First-principles data

1. 2H-WSe2, sheared by +4.5% between the [1-100] and [11-20] axes: rev-vdW-DF2 (remark: without LO-TO splitting) maximum zone-center phonon frequency (no LO-TO splitting) 299 cm⁻¹ [lab value: unstrained WSe2 (P63/mmc): highest zone-centre phonon 310 cm⁻¹ (resonant Raman scattering)]
2. CaLaSe2 (P4/mmm): r2SCAN ρ 5.089 g/cm^3, average nearest-neighbor distance ⟨dNN⟩ 3.014 angstrom, a-axis lattice constant 4.263 angstrom, c-axis length 6.051 angstrom, La-site bond length averaged over the 6 nearest neighbours 3.018 angstrom
3. LaPtSn (P-6m2, no. 187): rev-vdW-DF2 density of states N(E) averaged over approximately EF ± 0.4 eV 0.549 states/eV per atom
4. Sn2Sc2Se5 (P-3m1, no. 164): rVV10 (remark: without LO-TO splitting) maximum zone-center phonon frequency (no LO-TO splitting) 248 cm⁻¹
5. ordered Cd0.25Zn0.75Se (P-4m2, no. 115): PBEsol calculated band-gap energy 0.94 eV [lab value: Cd0.25Zn0.75Se (alloy, F-43m): band gap 2.46 eV (film, 15 K, photoluminescence)]
6. alpha-ZnP2, sheared by +4.5% between the [001] and [100] axes: MS0 calculated smallest direct gap 2.151 eV [lab value: unstrained ZnP2 (P43212): smallest direct gap 2.46 eV (at an unstated temperature)]
7. Cs4SiGeS6 (Cm, no. 8): r2SCAN+D3(BJ)-ATM (remark: doubtful: it includes the strain energy of another functional's geometry) ΔHf -1.31 eV per atom
8. NiRhF6 (R-3, no. 148), (0001) biaxial strain, ε = -2.4%: PBEsol+SOC density of states N(E) averaged over approximately EF ± 0.2 eV 0.781 states/eV per atom, highest spin magnetic moment among all atomic sites 1.673 Bohr magnetons, largest orbital moment magnitude on any atom 0.138 Bohr magnetons
9. PbSi7 (P3m1): PET-OMAD-S (machine-learned potential) (remark: metallic, and in good metals electrons carry most of the heat; the lattice part leaves out scattering by electrons, so may be too high) isotropic average of the lattice thermal conductivity tensor at 300 K 15.26 W m⁻¹ K⁻¹, basal-plane (⊥ c) lattice thermal conductivity at T = 300 K 21.23 W m⁻¹ K⁻¹, c-axis κ_lat at 300 K 3.320 W m⁻¹ K⁻¹, isotopically pure lattice thermal conductivity κ_pure at 300 K, averaged over x, y and z 15.80 W m⁻¹ K⁻¹
10. Ag3Al2GaO6 (C2/m, no. 12): HSE06 (remark: doubtful: it includes the strain energy of another functional's geometry) enthalpy of mixing ΔH_mix from the R-3m end members AgAlO2 and AgGaO2 4.398 meV/atom
11. PtAg2In (I-4m2, no. 119): r2SCAN ΔHf -0.22 eV per atom
12. Sc6Al2CN (Fm-3m, no. 225), uniaxially strained by +2.4% along [111]: r2SCAN cell volume per atom 17.9 Å³ per atom
13. La2CuNi2 (Immm, no. 71): vdW-DF3-opt1 density of states N(E) averaged over approximately EF ± 0.2 eV 0.806 states/eV per atom
14. MoSe2 (P4_2/mnm, no. 136): SCAN density of states N(E) averaged over approximately EF ± 0.2 eV 0.639 states/eV per atom
15. MnVCo6Ga4 (C2/m, no. 12): r2SCAN (remark: doubtful) ΔHf -0.23 eV per atom
16. GaAl3N2Sb2 (P3m1): optB88-vdW ΔHf -0.40 eV per atom